- Br5 Cs4 Ga1 (I4, tetragonal): r2SCAN0 volume 45.4 Å³ per atom
- Ag1 Ga2 Zr1 (P4/mmm, tetragonal), pressure: 1.5 GPa: hybrid DFT (HSE06) volume 17.4 Å³ per atom
- rocksaline MgMoN₂, +3% isotropic strain within the (10-10) plane: DFT (r2SCAN) volume 10.1 Å³ per atom [experimental value: unstrained MgMoN2 (P63/mmc): volume = 9.68 Å³/atom (298 K, diffraction)]
- Pt1 Se2 Te2 Zr1 (P3m1, trigonal), +0.75% uniaxial deformation along [11-20]: rVV10 volume 26.6 Å³ per atom
- Sn2CdS2Se (P3m1): HSE12 volume 24.6 Å³ per atom
- S3 Te4 Zn7 (Imm2, orthorhombic): Stillinger-Weber (force field) volume 24.7 Å³ per atom
- Ge4 Pb1 Sn1 (Imm2, orthorhombic): vdW-DF-cx volume 28.5 Å³ per atom
- Au1 Cd5 Pd2 (Cmmm, orthorhombic): PET-MAD-S 1.6 (machine-learned potential) volume 18.2 Å³ per atom
- Cu3 Ti1 (P4/mmm, tetragonal): DFT (r2SCAN) (remark: doubtful) volume 13.1 Å³ per atom
- Cd2 Se2 Te1 Zn1 (P3m1, trigonal): PET-MAD-S 1.6 (machine-learned potential) volume 28.7 Å³ per atom
- Ba1 Pt1 S6 (P-1, triclinic): MS0 volume 30.3 Å³ per atom
- As3 Ga3 In2 P2 (Imm2, orthorhombic), -2% isotropic strain within the (001) plane: hybrid DFT (HSE06) volume 23.5 Å³ per atom